## (30-31) Co3 Ni1 surface [P6₃/mmc, hexagonal]
DFT-r2SCAN results
surface energy: 2.60 J/m²

## hexagonal cadmium monosulfide
r2SCAN+rVV10 results
volume: 25.0 Å³ per atom
experimental value: volume 25.12 Å³/atom (diffraction)

## Co1 Fe8 O16 Zn3 [R3m, rhombohedral]
r2SCAN+U results
density: 5.29 g/cm³
energy above competing phases: 3 meV/atom

## zinc orthosilicate phase IV, native oxygen interstitial
r2SCAN, against HSE06's band edges results
defect's donor level, below the conduction-band bottom: 3.44 eV
defect's acceptor level, above the valence-band top: 2.91 eV
defect's deepest level, from the nearer band edge: 1.74 eV

## LaCu4Al2 [Pnma]
DFT-r2SCAN results
shear modulus: 40 GPa
Young's modulus: 106 GPa

## As1 Ba1 Cs1 S4 [Pnma, orthorhombic]
DFT-HSE06 results
calculated least direct gap: 2.88 eV
calculated band gap with spin-orbit coupling: 2.88 eV
experimental value: smallest direct gap 2.97 eV (orthorhombic, TlEuPS4 type, powder, 300 K, UV-vis diffuse reflectance), band gap 2.91 eV (orthorhombic, TlEuPS4 type, powder, 300 K, UV-vis diffuse reflectance)

## (001) Sc1 Sn1 Zr1 surface [P4/nmm, tetragonal]
DFT-r2SCAN results
surface energy: 0.79 J/m²

## chalcopyrite BeGeAs₂
py-sc-fermi, on r2SCAN's energies with HSE06's band edges results
remark: perhaps far too low
log10 of the free electrons per cm³ at 300 K: 0.00

## CaGdZn4 [Imm2], (011) surface
RPBE results
adsorption energy of OH by RPBE: -1.44 eV
adsorption energy of Cl by RPBE: -2.23 eV
adsorption energy of Cl less that of OH by RPBE: -0.781 eV

## (112) B4 Co2 Ti1 surface [Immm, orthorhombic]
DFT-r2SCAN results
remark: on (112), with the saddle 0.17 eV below the gas
barrier to splitting gaseous H2O in r2SCAN: 0.00 eV

## (100) Ba1 S3 Te1 surface [Pnma, orthorhombic]
r2SCAN+rVV10 results
surface energy: 0.38 J/m²

## (001) Ga9 Ho2 Ir3 surface [Cmcm, orthorhombic]
DFT-r2SCAN results
surface energy: 1.48 J/m²

## Ca1 Cu4 Sc2 Si4 [Immm, orthorhombic]
DFT-r2SCAN results
shear modulus: 80 GPa
Young's modulus: 194 GPa

## Bi2Ge2O7 [C2/m]
DFT-r2SCAN results
electronic permittivity by r2SCAN: 4.36

## Sc4SbTe4 [C2/m]
a learned potential, on slabs that it relaxed and DFT didn't results
mean surface energy of the equilibrium shape, from slabs that a learned potential relaxed and DFT didn't: 0.56 J/m²
share of the equilibrium shape on its main form of face, from slabs that a learned potential relaxed and DFT didn't: 53 %
flatness of the equilibrium shape, from slabs that a learned potential relaxed and DFT didn't: 1.213
elongation of the equilibrium shape, from slabs that a learned potential relaxed and DFT didn't: 1.06
sphericity of the equilibrium shape, from slabs that a learned potential relaxed and DFT didn't: 0.85

## LaAu11Ga [C2/m]
DFT-r2SCAN results
magnetic moment: 0.00 μB per atom

## Ag1 Al1 Mg2 S4 [I-42m, tetragonal]
DFT-HSE06 results
calculated least direct gap: 3.79 eV

## (010) Ba1 O12 Sc2 Se4 surface [P-1, triclinic]
DFT-r2SCAN results
remark: may be polar
surface energy: 0.53 J/m²

## Zn2TeSe [P3m1]
DFT-r2SCAN results
electronic permittivity by r2SCAN: 7.07

## (112) Fe1 Ge1 Re2 surface [I-4m2, tetragonal]
RPBE results
adsorption energy of N by RPBE: -0.87 eV

## Al4 Ir3 [R-3m, rhombohedral]
DFT-r2SCAN results
magnetic moment: 0.00 μB per atom

## Ag6 Ga1 Mg2 [P-62m, hexagonal]
r2SCAN+rVV10 results
bulk modulus: 92 GPa

## Ga1 Te2 Y3 [Immm, orthorhombic]
r2SCAN+rVV10 results
formation energy: -1.34 eV per atom

## Pd6B [C2/c], (001) surface
DFT-r2SCAN results
adsorption energy of whole H2O in r2SCAN: -0.40 eV

## B1 Rh3 Sn1 [I4/mcm, tetragonal], rich: B
DFT-r2SCAN results
surface energy of the lowest termination of the easiest face at the B-rich limit: 1.15 J/m²
work function of the lowest termination of the easiest face where B is richest: 4.34 eV

## Ge1 Ni1 Rh1 [Pnma, orthorhombic]
DFT-r2SCAN results
density: 10.13 g/cm³
energy above competing phases: -22 meV/atom
cohesive energy: 5.08 eV/atom
states at Fermi level: 0.67 per eV per atom

## (110) Bi12 La1 Rh4 surface [Im-3, cubic]
r2SCAN+rVV10 results
surface energy: 0.61 J/m²

## O12 Ru4 Sr3 [I4/mmm, tetragonal]
DFT-r2SCAN results
shear modulus: 95 GPa
Young's modulus: 240 GPa

## Tl3GeTe3 [P-1], (10-1) surface
r2SCAN+rVV10 results
surface energy: 0.28 J/m²

## Tb3Co2Ge4 [C2/m]
DFT-r2SCAN results
remark: 4f moments left out
magnetic moment: 0.00 μB per atom

## ZrWO4 [I41/amd], neutral W vacancy, W-rich
r2SCAN+U results
formation energy: 4.83 eV

## AlAsO3 [R-3]
G0W0 with spin-orbit coupling results
calculated band gap: 6.46 eV